Simulation summary

chalcopyrite AgGaS2 (I-42d); PBEsol+D3(BJ); volume per atom 20.3 Å3/atom; vs measured: volume 21.15 Å³/atom (diffraction)
Rh2ZnAl (P4/mmm); PET-MAD-S 1.6 (machine-learned potential); volume per atom 13.3 Å3/atom
SnTi2Se6 (R-3); r²SCAN+D3(BJ)-ATM; volume per atom 23.8 Å3/atom
YFe2Ga2C (P4/mmm), +3% biaxial strain parallel to (001); LDA; volume per atom 13.4 Å3/atom
Sn8SSe3Te4 (R-3m); r²SCAN; volume per atom 29.1 Å3/atom
SiGe (P-3m1), +1.5% biaxial strain parallel to (0001); GFN1-xTB (tight binding); volume per atom 23.6 Å3/atom
Pt2TeSSe2 (C2/m); BEEF-vdW (remark: doubtful: it relaxed to a cell whose proportions differ from the given one's by over 8%); volume per atom 25.4 Å3/atom
KNaLi2Be4P4 (C2/m); PET-MAD-S 1.6 (machine-learned potential); volume per atom 16.6 Å3/atom
Sc3BiSbTe (C2/c); LDA; volume per atom 24.3 Å3/atom
Sr2TlInBr2Cl4 (P1); GGA-PBEsol; volume per atom 34.1 Å3/atom
niobium(V) oxide (C2/m), uniaxially strained by +1.6% along [100]; r²SCAN; volume per atom 17.6 Å3/atom; vs measured: unstrained Nb2O5 (C2/m): volume 14.64 Å³/atom (diffraction)
CaTiNiAs2 (I-4m2); r²SCAN-L; volume per atom 19.1 Å3/atom
Au3SF2 (Immm); r²SCAN+D3(BJ)-ATM; volume per atom 16.8 Å3/atom
cubic antiperovskite Sr3SnO, -1.2% biaxial strain parallel to (001); N12; volume per atom 26.1 Å3/atom
Ag2AsPN4 (I-4); r²SCAN+D3(BJ)-ATM; volume per atom 11.8 Å3/atom
YTlSSe (P-6m2); WC; volume per atom 26.3 Å3/atom
Ta3Tl (P4/mmm), at 1.5 gigapascals; vdW-DF3-opt1; volume per atom 18.6 Å3/atom
CaLaPdZn2 (C2); HSE; volume per atom 23.1 Å3/atom
YNi4Ge (Cmmm); MACE-MPA-0 (machine-learned potential); volume per atom 14.1 Å3/atom
SrBe2PAs (I4mm); r²SCAN; volume per atom 17.7 Å3/atom
lithium antimonide (Fm-3m); PET-OMAD-S (machine-learned potential); volume per atom 17.0 Å3/atom; vs measured: volume 17.75 Å³/atom (diffraction)
LiCu3 (R-3m); mBEEF; volume per atom 11.5 Å3/atom
CoNiMn2 (P4/mmm); r²SCAN; volume per atom 12.0 Å3/atom
Ag2Sb2Se3S3 (Cm); GGA-PBEsol; volume per atom 22.4 Å3/atom
MgSnZn2O4 (Pmm2); r²SCAN; volume per atom 13.3 Å3/atom
Be4SeTe3 (P-4m2), at 6 gigapascals; PET-OMAD-S (machine-learned potential); volume per atom 19.1 Å3/atom
TaAlSi (Fdd2); optB88-vdW; volume per atom 15.7 Å3/atom
Rh2PtInB (P4/mmm); r²SCAN+rVV10; volume per atom 14.1 Å3/atom
Li5AuCu4 (Cmmm); HISS; volume per atom 14.0 Å3/atom
TaNi2 (P6/mmm); rMS-RPBEl; volume per atom 12.8 Å3/atom; vs measured: TaNi2 (I4/mmm): volume 13.11 Å³/atom (diffraction)
scheelite-type barium tungstate; CHGNet 0.3.0 (machine-learned potential); volume per atom 17.6 Å3/atom
AlGaTe3 (Cc), -2% biaxial strain parallel to (100); HSE; volume per atom 31.4 Å3/atom